{"formula": "cubic spinel zinc indate", "case": "+2.4% uniaxial strain along [001]", "xc": "WC", "atomic volume [Å3/atom]": 13.0}
{"formula": "WCrGe2Si2", "sg": "Amm2", "case": "+1% biaxial strain in the (100) plane", "xc": "r2SCAN", "atomic volume [Å3/atom]": 13.8}
{"formula": "Th2As2SeS", "sg": "No. 11", "case": "at 3 GPa", "xc": "PBEsol", "atomic volume [Å3/atom]": 21.9}
{"formula": "ScSbSe2Te", "sg": "No. 160", "xc": "MACE-MPA-0+D3(BJ) (machine-learned potential)", "atomic volume [Å3/atom]": 26.6}
{"formula": "InAlSb2", "sg": "P3m1", "case": "-1% uniaxial strain along [11-20]", "xc": "LDA", "atomic volume [Å3/atom]": 30.8}
{"formula": "MgF2", "sg": "Imma", "case": "started as C2/m", "xc": "PET-MAD-S 1.6+D3(BJ) (machine-learned potential)", "atomic volume [Å3/atom]": 17.8, "measured": "MgF2 (P42/mnm): volume = 10.88 Å³/atom (diffraction)"}
{"formula": "Zn4S3Se", "sg": "No. 156", "case": "+2% uniaxial strain along [11-20]", "xc": "PET-OMat-S (machine-learned potential)", "atomic volume [Å3/atom]": 21.2}
{"formula": "ZnGeNAs", "sg": "No. 156", "case": "at 5 GPa", "xc": "PBEsol", "atomic volume [Å3/atom]": 16.0}
{"formula": "t-zirconium(IV) oxide", "xc": "PBE", "atomic volume [Å3/atom]": 11.6, "measured": "volume = 11.13 Å³/atom (diffraction)"}
{"formula": "BiCu2Sb", "sg": "No. 187", "case": "-1% biaxial strain in the (0001) plane", "xc": "PBE", "atomic volume [Å3/atom]": 20.6}
{"formula": "HfSiC2", "sg": "No. 156", "xc": "PET-MAD-S 1.6 (machine-learned potential)", "atomic volume [Å3/atom]": 13.1}
{"formula": "InScO3", "sg": "P63/mmc", "xc": "PET-MAD-S 1.6 (machine-learned potential)", "atomic volume [Å3/atom]": 12.8}
{"formula": "CuAuTa6", "sg": "No. 200", "xc": "SevenNet-l3i5 (machine-learned potential)", "atomic volume [Å3/atom]": 17.6}
{"formula": "Hf2Mg3O7", "sg": "No. 36", "xc": "r2SCAN", "atomic volume [Å3/atom]": 11.2}
{"formula": "CrB-type calcium monosilicide", "xc": "PBE", "atomic volume [Å3/atom]": 23.8, "measured": "volume = 24.22 Å³/atom (diffraction)"}
{"formula": "columbium (Nb)", "sg": "No. 229", "xc": "WC", "atomic volume [Å3/atom]": 17.6, "measured": "volume = 18.56 Å³/atom (diffraction)"}
{"formula": "SnSi4C5", "sg": "No. 119", "case": "-0.75% biaxial strain in the (001) plane", "xc": "GFN1-xTB (tight binding)", "atomic volume [Å3/atom]": 11.6}
{"formula": "Ti2CN", "sg": "No. 123", "case": "+1.5% biaxial strain in the (100) plane", "xc": "PBEsol", "atomic volume [Å3/atom]": 9.8}
{"formula": "AlGa3N4", "sg": "No. 8", "xc": "GFN1-xTB (tight binding)", "atomic volume [Å3/atom]": 12.8}
{"formula": "Ag", "sg": "Im-3m", "xc": "PBEsol", "atomic volume [Å3/atom]": 16.8, "measured": "Ag (Fm-3m): volume = 17.06 Å³/atom (diffraction)"}
{"formula": "AlB4Sb5", "sg": "R3m", "xc": "PET-MAD-S 1.6 (machine-learned potential)", "atomic volume [Å3/atom]": 20.0}
{"formula": "Cd2PbSSe2", "sg": "No. 164", "case": "+1.2% biaxial strain in the (0001) plane", "xc": "WC", "atomic volume [Å3/atom]": 23.9}
{"formula": "ScTaO4", "sg": "I-4m2", "xc": "LDA", "atomic volume [Å3/atom]": 12.7}
{"formula": "Ga3Rb", "sg": "No. 119", "case": "-2.4% biaxial strain in the (100) plane", "xc": "SevenNet-0+D3(BJ) (machine-learned potential)", "atomic volume [Å3/atom]": 24.4}